DFT results

At the GGA-PBEsol level, MgGeO3 [C2/m] (-3% biaxial strain in the (001) plane) shows an E_strain of 13.73 meV atom⁻¹ and an average in-plane normal stress (+ tensile, − compressive) of -7.558 GPa.
According to r²SCAN, Au2CuInSn [P3m1] (-3% biaxial strain in the (11-20) plane) has a strain component in the direction normal to (11-20) of 4.402 %.
At the r²SCAN level, ZrSiN2O [#9] shows an effective mass of electrons of 2.28 m₀.
At the CHGNet 0.3.0 (machine-learned potential) level, trigonal Li2ZrF6 shows a volume per atom of 11.7 Å^3/atom. As measured, Li2ZrF6 (P-31m) has a volume of 11.09 Å³/atom (diffraction).
According to PBE+D3(BJ), Ta3NbS8 [Pmm2] (+1% biaxial strain in the (010) plane, other dimensions held) (remark: doubtful) has a density of states within about 0.4 eV of the Fermi energy of 0.632 states/eV per atom.
At the r²SCAN level, ordered Sc0.5Al0.5N [#156] (P = 5 GPa) shows a frequency of the lowest Γ-point optical mode (negative values denote imaginary frequencies) of 215.7 1/cm, an ε∞ (isotropic average) of 5.384, a polarization-averaged long-wavelength refractive index of 2.320 and a birefringence (ne − no) of -0.015.
According to GGA-PBE, GaInAsBi [#160] (with the lattice vectors of GaInAsSb) has an average nearest-neighbour interatomic distance of 2.574 Å and a ⟨dNN⟩ (Bi site, 4-fold coordination) of 2.756 Å.
According to r²SCAN, HfGeSiN4 [#8] (-1.2% (001) biaxial strain) has a calculated band gap of 2.03 eV.